## ordered Si2.5Ge0.5N4 [Pm, monoclinic], C substituting for N (C_N) (site 7 of 8), 1 in 24
DFT (PBE) results
cell length a: 7.763 Å
cell parameter along the b axis: 2.977 Å
unit-cell edge length c: 7.768 Å
⟨d_NN⟩ (dopant site, 3-fold coordination): 1.837 Å
ΔV/V (per-atom volumes): 0.837 %

## InAlPSb [Pmm2]
DFT (PBEsol) results
cell length a: 4.203 Å
cell parameter along the b axis: 4.271 Å
unit-cell edge length c: 6.012 Å

## ordered Hg0.5Zn0.5S [P3m1, trigonal], P substituting for S (P_S) (site 1 of 6), 1 in 18
r2SCAN meta-GGA results
cell length a: 3.965 Å
unit-cell edge length c: 19.91 Å
⟨d_NN⟩ (dopant site, 4-fold coordination): 2.398 Å
ΔV/V (per-atom volumes): -0.062 %

## ordered CdS0.75Se0.25 [Pmm2, orthorhombic]
r2SCAN meta-GGA results
cell length a: 4.201 Å
cell parameter along the b axis: 8.406 Å
unit-cell edge length c: 5.937 Å

## Mg4Ag5Cd [P4/mmm], In substituting for Mg (site 1 of 2), 25% In
r2SCAN meta-GGA results
cell length a: 3.389 Å
unit-cell edge length c: 16.16 Å
⟨d_NN⟩ (dopant site, 8-fold coordination): 2.970 Å
ΔV/V (per-atom volumes): 2.571 %

## Na2CuInP2, thin film exposing the (001) face, about 7 Å thick
DFT (PBE) results
cell length a: 4.133 Å
mean NN distance: 2.766 Å
z_max − z_min of the atomic positions: 4.954 Å

## FePS3, two-dimensional crystal
DFT (PBEsol) results
cell length a: 5.750 Å
mean NN distance: 2.120 Å
z_max − z_min of the atomic positions: 3.051 Å
avg. distance from Fe to its 6 NNs: 2.419 Å

## EuAg4Sb2 [R-3m, rhombohedral]
DFT (PBE) results
cell length a: 4.753 Å
unit-cell edge length c: 24.64 Å
measured: a = 4.724 Å (single crystal, single-crystal X-ray diffraction)

## LiFeP [P4/nmm, tetragonal], S substituting for P (S_P), 1 in 8
DFT (PBE) results
cell length a: 3.703 Å
unit-cell edge length c: 5.859 Å
⟨d_NN⟩ (dopant site, 4-fold coordination): 2.194 Å
ΔV/V (per-atom volumes): -0.377 %

## ordered GaTe0.5Se0.5 [P-6m2, hexagonal], Sb substituting for Te (Sb_Te), 1 in 8
PBE+D3(BJ) results
cell length a: 3.936 Å
unit-cell edge length c: 16.26 Å
⟨d_NN⟩ (dopant site, 3-fold coordination): 2.617 Å
ΔV/V (per-atom volumes): -1.037 %

## Pd5GaAs [P4/mmm]
DFT (PBEsol) results
cell length a: 3.932 Å
unit-cell edge length c: 6.839 Å
measured: a = 3.949, c = 6.876 Å (tetragonal)

## Hf2Ti2NbN5 [R3m], Sb substituting for Nb, 1 in 4
r2SCAN meta-GGA results
cell length a: 3.130 Å
unit-cell edge length c: 38.37 Å
⟨d_NN⟩ (dopant site, 6-fold coordination): 2.298 Å
ΔV/V (per-atom volumes): 2.074 %

## ordered Hf0.5Zr0.5Se2 [P2_1/m, monoclinic]
r2SCAN meta-GGA results
cell length a: 7.346 Å
cell parameter along the b axis: 3.951 Å
unit-cell edge length c: 9.984 Å
density: 6.940 g/cc
mean NN distance: 2.696 Å
cell angle beta (conventional cell): 104.7 deg

## CdZnAl4O8 [F-43m], Ga substituting for Cd, 1 in 4
DFT (PBE) results
cell length a: 8.315 Å
⟨d_NN⟩ (dopant site, 4-fold coordination): 1.892 Å
ΔV/V (per-atom volumes): -0.777 %

## HfTiIr2Si4 [Pm, monoclinic]
r2SCAN meta-GGA results
cell length a: 4.681 Å
cell parameter along the b axis: 3.878 Å
unit-cell edge length c: 6.483 Å

## Si3CSn2 [Imm2, orthorhombic]
DFT (PBEsol) results
cell length a: 3.727 Å
cell parameter along the b axis: 11.79 Å
unit-cell edge length c: 5.492 Å
density: 4.594 g/cc
mean NN distance: 2.205 Å
closest atom–atom distance: 2.067 Å